α-MnMoO4 [C2/m], Al substituting for Mn (site 2 of 2), 12.5% Al | GGA-PBEsol (remark: not the ground state) | net spin magnetisation per cell: 34 μB | largest atomic spin magnetic moment: 4.032 μB
BaCdAsF [P4/nmm], (100) surface, 6.6 Å film | PET-MAD-S 1.6 (machine-learned potential) | surface energy: 0.71 J/m^2
orthorhombic Ti2Co3Al [Cmmm], Mo_Ti center, 1 in 8 | r²SCAN | unit-cell parameter a: 4.159 Å | lattice parameter b: 12.46 Å | c: 2.950 Å | ⟨d⟩ from the doped site to its 8 NNs: 2.559 Å | relative change in volume per atom: 0.331 %
trigonal Na2ThP2 [P-3m1] | SevenNet-0 (machine-learned potential) | heat of formation: -0.86 eV/atom
tetragonal ordered W0.5Mo0.5(1 0 0) surface [P4/nmm], 6.7 Å film | r²SCAN | calculated band gap: 0.00 eV
rhombohedral Ba2AuN(11-20) surface [R3m], 4.0 Å film | BEEF-vdW | conduction band minimum below the vacuum level: 2.19 eV
monoclinic ScHf2Co4Si4 [C2/m], Ti_Hf center, 1 in 6 | GGA-PBEsol | substitution energy: 0.19 eV
Ca3Ga5 [P21/m], Si substituting for Ga (site 1 of 3), 1 in 20 | GGA-PBEsol | substitution energy: 0.00 eV
monoclinic SrAg6Zn6 [C2/m], Au_Zn center (site 1 of 2), 1 in 12 | r²SCAN | unit-cell parameter a: 10.71 Å | lattice parameter b: 9.285 Å | c: 5.176 Å | ⟨d⟩ from the doped site to its 10 NNs: 2.848 Å | relative change in volume per atom: 0.877 %
BaBiSe3 [P-1], Te substituting for Se (5-fold site), 1 in 18 | PET-OMat-S (machine-learned potential) | substitution energy: 0.49 eV
scotlandite (PbSO3), (0 1 0)-oriented surface, 5.3 Å film | revTPSS | conduction band minimum below the vacuum level: 2.61 eV
Y2PtIn, (110)-oriented slab, about 10 Å thick (on the ordered crystal's own axes), with Ga for the outermost In | r²SCAN | calculated band gap: 0.00 eV
triclinic Sn4Si4C5Ge3 [P1], Fe_Si center (site 2 of 4), 1 in 8 | HSE (remark: doubtful) | net spin magnetisation per cell: 2.482 μB
tetragonal FeRuCo4Ga8 [P4/mmm] | PET-OMat-S (machine-learned potential) | polycrystalline transverse sound velocity: 2.946 km s⁻¹ | elastic Debye temperature θD: 408.8 K
hexagonal ordered Mg0.625Zn0.375 [P63/mcm], Sn_Mg center (8-fold site), 1 in 20 | r2SCAN+SOC | average DOS within approximately ±0.4 eV of the Fermi level: 0.333 states/eV per atom
cubic W4AlSe8(0 0 1) surface [F-43m], 5.1 Å film | HSE03 | average DOS within approximately ±0.2 eV of the Fermi level: 0.380 states/eV per atom
cubic TiPdNiSn(1 1 0) surface [F-43m], 11.0 Å film | DFT-LDA | workfunction: 4.69 eV
trigonal ZnSnWO6 [P-31c] | mTASK (remark: doubtful) | direction-averaged hole mass mh (harmonic mean): 2.789 m_0
MgScNO [P4/mmm], Y substituting for Sc, 1 in 8 | r²SCAN | unit-cell parameter a: 3.146 Å | c: 4.388 Å | ⟨d⟩ from the doped site to its 6 NNs: 2.278 Å | relative change in volume per atom: 2.399 %
orthorhombic Ca2NbPt3Ge4 [C222], Si_Ge center (site 3 of 3), 1 in 12 | PET-OMat-S (machine-learned potential) | substitution energy: -0.27 eV
β-SrGeP2O8, Sn_P center, 1 in 8 | HSE | unit-cell parameter a: 8.007 Å | lattice parameter b: 5.190 Å | c: 7.296 Å | ⟨d⟩ from the doped site to its 4 NNs: 1.925 Å | relative change in volume per atom: 2.176 %
PuGa3 [P63/mmc], Pb substituting for Ga, 1 in 18 | DFT-LDA (remark: not the ground state) | average DOS within approximately ±0.4 eV of the Fermi level: 1.806 states/eV per atom | DOS spin polarization near EF: 76.90 % | net spin magnetisation per cell: 31.84 μB
HfTa2Si2 [P4/mbm] | mBEEF | cell volume per atom: 15.8 Å^3/atom
monoclinic InGa2PSb2(0 1 0) surface [Cm], 8.5 Å film | SCAN+rVV10 | calculated band gap: 0.98 eV
arsenopyrite-type FeAsSe(0 1 0) surface, 8.7 Å film | HISS | calculated band gap: 0.31 eV; vs measured: bulk FeAsSe (P21/c): band gap 0.6 eV (Arrhenius slope of resistivity)
tetragonal W8Mo(1 1 0) surface [I4/mmm], 6.7 Å film | PET-OMat-S (machine-learned potential) | surface energy: 3.20 J/m^2
rhombohedral Cd7Se2Te5 [R3m], neutral H_i center, 42-atom cell | r²SCAN (remark: doubtful: the moment doesn't fit the electron count, so bands are partly filled on this k-mesh) | net spin magnetisation per cell: 0.778 μB | largest atomic spin magnetic moment: 0.056 μB
monoclinic Hg4Zn3Te7 [Cm] | r2SCAN-L | calculated ε(lowest unoccupied) − ε(highest occupied): 0.037 eV
La8Ag2Al [C2/m], (110) surface, 14.8 Å film | r²SCAN | surface energy: 0.89 J/m^2
triclinic AlBr4 [P-1], Cl_Br center (site 2 of 4), 12.5% Cl | r2SCAN+D3(BJ) | unit-cell parameter a: 6.749 Å | lattice parameter b: 7.076 Å | c: 7.293 Å | average distance from the dopant site to its nearest neighbor: 2.103 Å | relative change in volume per atom: -1.933 %
hexagonal GdPd2Ga3 [P6/mmm] | HSE | average DOS within approximately ±0.4 eV of the Fermi level: 0.322 states/eV per atom | DOS spin polarization near EF: -3.73 % | isotropic shear modulus μ (Hill approximation): 63.70 GPa | Hill Young's modulus EH: 161.9 GPa | second-order elastic constant C11: 191.8 GPa | second-order elastic constant C12: 66.54 GPa
monoclinic Cs4Li3AgTi2Te8 [C2] | HSE | calculated band gap: 1.97 eV